CdHg$_{6}$SeTe$_{6}$ (Imm2), mercury-site indium (In$_{\mathrm{Hg}}$) (site 1 of 3), 1 in every 12 substituted; LDA (remark: doubtful: it includes the strain energy of another functional's geometry); energy of substitution 0.19 eV
RuCo$_{6}$(10$\bar{1}$1) surface (R$\bar{3}$), 4.1 Å thick film; HSE06 (remark: doubtful: it includes the strain energy of another functional's geometry); surface energy per unit area 2.11 J/m2
AgCuCdSnSe4 (I-4); r2SCAN; lattice constant a 5.860 angstrom; lattice parameter c 12.22 angstrom
Hf$_{2}$ZrCoCu$_{2}$Al$_{3}$ (Amm2); PET-OMat-S (machine-learned potential); atomic volume 16.1 Å^3/atom
Mn$_{2}$O$_{3}$ (Ia$\bar{3}$), neutral oxygen vacancy (V$_{\mathrm{O}}$), 40-atom simulation cell, O-rich chemical potentials; r2SCAN; energy of formation 3.65 eV
Sr2GeN2 (Cmce); r²SCAN+rVV10; atomic volume 18.6 Å^3/atom [observed: Sr2GeN2 (P42/mbc): volume = 18.74 Å³/atom (diffraction)]
HfNb2TiO8 (Imm2), (100) surface, 10.1 Å film; r²SCAN+rVV10 (remark: doubtful: a label or description may not fit the structure that was computed); surface energy per unit area 1.10 J/m2
SrIr6SiAs3 (P-6m2), neutral Ir-on-As antisite, 33-atom cell, from the pure elements; r²SCAN+SOC (remark: doubtful: it includes the strain energy of another functional's geometry); energy of formation 2.02 eV
Sb$_{4}$SiSe$_{4}$S$_{4}$ (Imm2); MS2; atomic volume 27.3 Å^3/atom
antifluorite K2ReBr6 (Fm-3m); PET-OMat-S (machine-learned potential) (remark: not the ground state); bulk modulus B 11 GPa
InGa$_{3}$P$_{3}$As (Pm), neutral gallium vacancy (V$_{\mathrm{Ga}}$) (site 3 of 3), 32-atom host supercell, chemical potentials taken from the elemental phases; PET-OMat-S (machine-learned potential); energy of formation 3.70 eV
Ga$_{8}$Se$_{3}$S$_{5}$ (P1), neutral gallium vacancy (V$_{\mathrm{Ga}}$) (site 1 of 8), 32-atom host supercell; r²SCAN+D3(BJ)-ATM; calculated largest gap near E$_{F}$ 1.060 eV; calculated energy gap between occupied and unoccupied states 0.000 eV
TaSnSe$_{2}$ (P$\bar{6}$m2), tin-site bismuth (Bi$_{\mathrm{Sn}}$), 1 in every 9 substituted; PBEsol (remark: doubtful); energy of substitution 0.06 eV
MgTaPt$_{2}$, (110) surface slab, t ≈ 12 Å, outermost Mg atoms replaced with In; HSE06; E$_{vac}$ − E$_{F}$ 4.65 eV
Sr2ZrTaO6 (P-1), neutral O vacancy (site 1 of 3), 30-atom cell; HISS; density of states within about 0.4 eV of the Fermi energy 0.206 states/eV per atom
RhPdNiAl(110) surface (F$\bar{4}$3m), 4.2 Å thick film; HSE12s (remark: doubtful); E$_{vac}$ − E$_{F}$ 4.59 eV
Ba$_{2}$La$_{4}$As$_{3}$N$_{2}$(101) surface (I4/mmm), 14.3 Å thick film; vdW-DF3-opt2; E$_{vac}$ − E$_{F}$ 2.26 eV
ScBr$_{3}$, bromine-site tellurium (Te$_{\mathrm{Br}}$) in a sheet, 1 in every 24 substituted; PBEsol; IP 6.30 eV
Ca3CoMnO6 (R-3c); PBEsol; atomic volume 11.2 Å^3/atom [observed: volume = 11.58 Å³/atom (diffraction)]
CsInVCl$_{6}$(11$\bar{2}$0) surface (P312), 9.8 Å thick film; r2SCAN (remark: not the ground state; doubtful: the cell's symmetry or starting geometry may have kept it from a lower structure); extent of the slab's atomic coordinates along the surface normal 9.917 angstrom; minimum nearest-neighbour distance 2.276 angstrom
V4MnAl (P4/mmm), (110) surface, 6.3 Å film; PBEsol (remark: doubtful); density of states within about 0.2 eV of the Fermi energy 1.218 states/eV per atom; spin polarisation near the Fermi level -10.70 %; max. atomic spin moment m$_{s}$ 0.926 μ_B
famatinite Cu$_{3}$SbS$_{4}$, antimony-site gallium (Ga$_{\mathrm{Sb}}$), 1 in every 4 substituted; PBEsol; density of states within about 0.4 eV of the Fermi energy 0.399 states/eV per atom
Mg$_{2}$PbSe$_{2}$Te (Cmc2$_{1}$); r2SCAN; E$_{form}$ -1.05 eV per atom
AuInBi(10$\bar{1}$0) surface (P6$_{3}$mc), 7.8 Å thick film; HSE12s (remark: doubtful); E$_{vac}$ − E$_{F}$ 4.12 eV